* ZnAl2P2I2 in Fmm2, orthorhombic, two-dimensional crystal, number of layers: 1: LDA (remark: doubtful: it includes the strain energy of another functional's geometry) energy of formation -0.36 eV/atom
* ordered In0.75Ga0.25Se in Pm, monoclinic, two-dimensional crystal, number of layers: 1: HSE06 (remark: doubtful) ionization energy 6.52 eV
* PdPt3GeSi3 in Pm, monoclinic: PET-MAD-S 1.6 (machine-learned potential) volume 15.4 Å³/atom
* ZnAl3C3 (11-20) surface in R3m, rhombohedral, 8.4 Å slab: PBEsol density of states within about 0.2 eV of the Fermi level 0.394 states/eV per atom
* In3PAsSb in P3m1, (11-20) surface, 8.7 Å film: PBE+D3(BJ) calculated band gap 0.93 eV
* marcasite-type ruthenium diarsenide in Pnnm, orthorhombic: r2SCAN lattice constant a 5.434 Å, lattice constant b 6.203 Å, lattice constant c 3.001 Å; vs measured: a = 5.41, b = 6.17 Å (on the paper's own axes)
* B2 ScAg (110) surface in Pm-3m, cubic, 4.9 Å slab: PW91 surface energy 1.24 J/m2
* Hf4Sc2FeSb2 in Amm2, orthorhombic: PBE density of states within about 0.4 eV of the Fermi level 0.886 states/eV per atom, energy of mixing from Sc6FeSb2 and Hf6FeSb2 in the P-62m structure 61.62 meV/atom